Simulation summary

Compound, Symmetry, Case, experimental value, Method, Remark, Result
MoSn2S2Se4, P3m1, P = 4.5 GPa, -, HSE06, -, average DOS within approximately ±0.2 eV of the Fermi level 0.080 states/eV per atom
ZrGa6, Fm-3m, -, -, PBEsol, without LO-TO splitting, highest Γ-point phonon frequency 253 cm^-1
parkerite-type Pd3Bi2Se2, -, uniaxially strained by -1.5% along [001], -, r2SCAN, -, average DOS within approximately ±0.4 eV of the Fermi level 0.304 states/eV per atom; elastic strain energy 0.902 meV atom⁻¹; stress along the uniaxial loading direction (positive for tension) -0.886 GPa
La2STeH2, P-3m1, +1% uniaxial strain along [1-100], -, PBEsol, -, calculated E_g (direct) 1.633 eV
Ba2SrI6, P-62m, -, -, HSE06, -, single-crystal elastic constant C33 31.29 GPa; single-crystal elastic constant C44 13.28 GPa; ν (Hill average) 0.322; polycrystalline longitudinal sound velocity 2.692 km s⁻¹; transverse wave speed c_T in a polycrystalline solid 1.380 km s⁻¹; Debye temperature from elastic constants 133.7 K
ordered Hf0.5Ti0.5Au, C2/m, uniaxially strained by +3.6% along [100], -, LDA, -, calculated electronic band gap 0.0 eV
SbSe2, C2/m, C2/m before relaxation, -, HSE06+D3(BJ), -, calculated E_g (direct) 1.318 eV
Hg8S3O2SeTe2, Pmm2, -, -, SevenNet-l3i5 (machine-learned potential), without LO-TO splitting, highest Γ-point phonon frequency 349 cm^-1
BaCa2Sn, Cmcm, -0.8% equibiaxial strain in (001), -, AM05, -, mean atomic volume 38 Å3/atom
BaLaTi2O5, P4/mmm, -, -, r2SCAN, -, mean atomic volume 14 Å3/atom
α-triphosphorus pentanitride, C2/c, -, P3N5 (Imm2): volume = 9.25 Å³/atom (diffraction), PBEsol, -, mean atomic volume 12 Å3/atom
Sc2GaAl3, R-3m, -, -, HSE03, -, average DOS within approximately ±0.2 eV of the Fermi level 0.470 states/eV per atom; Hill shear modulus 71.57 GPa; VRH-averaged elastic modulus E 170.5 GPa; single-crystal elastic constant C11 187.0 GPa; single-crystal elastic constant C12 42.95 GPa; single-crystal elastic constant C13 47.86 GPa